DFT results

Q: What does r2SCAN give for Hf2ZrTiN4 [C2/m] (-2% uniaxial strain along [100])?
A: The density of electronic states g(E) within roughly 0.2 eV on either side of the Fermi level is 0.355 states/eV per atom, the E_strained − E_unstrained is 5.354 meV/atom and the axial stress under uniaxial loading (tensile positive) is -7.445 GPa.

Q: What does PBEsol give for Co3Hf3GeSi2 [P-6] (cell parameters taken from Ti3Co3GeSi2)?
A: The density of electronic states g(E) within roughly 0.2 eV on either side of the Fermi level is 0.603 states/eV per atom.

Task: estimate the r2SCAN result for Cu3K2RbP2 [R-3m] (uniaxial ε_[11-20] = +2.25%, ε⊥ = 0).
Answer: directional harmonic mean hole mass ⟨1/mh*⟩⁻¹ 0.874 m0, E_strained − E_unstrained 1.697 meV/atom and axial stress under uniaxial loading (tensile positive) 0.992 GPa

Task: estimate the PBEsol result for NiPtTe10 [C2/m] (+2% biaxial strain in the (001) plane, other dimensions held).
Answer: density of electronic states g(E) within roughly 0.4 eV on either side of the Fermi level 0.448 states/eV per atom, E_strained − E_unstrained 8.452 meV/atom and average in-plane normal stress (+ tensile, − compressive) 2.282 GPa

Q: What does optB88-vdW give for Zr5Se8Te2 [P3m1] (-3% biaxial (0001) strain at constant perpendicular cell length)?
A: The density of electronic states g(E) within roughly 0.4 eV on either side of the Fermi level is 0.230 states/eV per atom.

Q: What does HSE06 give for MnTlAgTe2 [F222] (pressure: 2 GPa)?
A: The computed band gap is 1.41 eV.

Task: estimate the SCAN0 result for MgLa2BaS5 [I4/mcm] (+2% [110] uniaxial strain).
Answer: computed minimum direct energy gap 3.273 eV

Task: estimate the SevenNet-0 (machine-learned potential) result for GdCN2F [Cmcm].
Answer: incompressibility 86 GPa

Task: estimate the MACE-MPA-0 (machine-learned potential) result for PtMoTi2 [P4/mmm].
Answer: enthalpy of formation -0.63 eV/atom

Q: What does PBEsol give for Zr4CoSe8 [C2/m]?
A: The volume per atom is 21.4 A^3/atom.

Q: What does PBEsol give for LuNiO3 [Pnma]?
A: The density of electronic states g(E) within roughly 0.4 eV on either side of the Fermi level is 0.309 states/eV per atom, the DOS spin polarization near EF is 2.57 % and the largest local spin magnetic moment μ_spin is 0.629 Bohr magnetons.
Experiment gives it an ordered moment of 1.4 μB (for Ni, the larger of two Ni sites' moments, at 2 K, by neutron diffraction, on a powder).

Task: estimate the r2SCAN result for Pd2Si [P-62m] (+1.5% [11-20] uniaxial strain).
Answer: volume per atom 14.1 A^3/atom
Measurements on unstrained Pd2Si (P-62m) find a volume of 13.94 Å³/atom (diffraction).

Q: What does vdW-DF2 give for ZrCuGe [P4/nmm] (remark: doubtful: it includes the strain energy of another functional's geometry)?
A: The enthalpy of formation is -0.31 eV/atom.

Q: What does r2SCAN give for PdSn [P6/mmm]?
A: The crystallographic density Dx is 9.075 g/cm^3, the average distance from each atom to its closest neighbor is 2.772 Å, the lattice constant a is 5.666 Å, the c is 4.445 Å and the mean Pd-site bond distance (CN = 10) is 2.804 Å.

Task: estimate the r2SCAN result for Ca8Zn6CdIn [Cmmm] (remark: doubtful: the k-mesh, or the interpolation on it, may be too coarse).
Answer: lattice constant a 7.444 Å, b 14.89 Å and c 7.335 Å

Task: estimate the rev-vdW-DF2 result for PdNSe2F6 [Cmmm].
Answer: volume per atom 15.8 A^3/atom